First-principles data

Compound & Symmetry & Functional & Theoretical energy band gap [eV] & observed \\
\hline
Al3SbTe3 & R3m & HSE06 & 1.40 & - \\
monoclinic TaOI2 & C2/m, monoclinic & HSE06 with spin-orbit coupling & 1.63 & - \\
hexagonal Al4SiC4 & P6_3mc, hexagonal & HSE06 with spin-orbit coupling & 1.04 & band gap = 2.5 eV (hexagonal wurtzite-type Al4SiC4, phase modulated spectroscopic ellipsometry) \\
orthorhombic MgV3O7 & Pnma, orthorhombic & r²SCAN+U & 2.23 & - \\